1. Ba3(BO3)2 (space group C2/c): GGA-PBEsol mass per unit volume 5.03 g/cm^3
2. ZnCdLi₂P₂ (space group No. 160): HSE calculated band-gap energy 1.78 eV
3. Sr-åkermanite (Sr2MgSi2O7) (space group P-421m): HSE calculated band-gap energy 6.31 eV; vs lab value: optical gap = 7.0 eV (roughly, between 10 K and room temperature, from the excitation spectra of Eu²⁺)
4. Hf5HgF2 (space group P3m1): r²SCAN+rVV10 volume per atom 18.7 Å³/atom
5. LiCaAs (space group Pnma): r²SCAN+rVV10 magnetization M 0.00 μB/atom
6. PdKRbS₆ (space group No. 12): r²SCAN+rVV10 volume per atom 24.4 Å³/atom
7. C₂N₄TeS (space group No. 11): r²SCAN+D4 mass per unit volume 3.16 g/cm^3, energy above the lowest-energy combination of other phases 438 meV atom⁻¹
8. YKGeS₄ (space group No. 4): r²SCAN volume per atom 25.6 Å³/atom
9. Rb2Mn2HCl5 (space group P4/mmm): r²SCAN+U+rVV10 volume per atom 23.1 Å³/atom
10. Pt₃CrMg₂ (space group No. 123): r²SCAN volume per atom 15.2 Å³/atom
11. RbNbB₂O₆ (space group No. 166): r²SCAN heat of formation -2.68 eV/atom
12. BaNiO2 (space group P21/m): r²SCAN+U heat of formation -1.89 eV/atom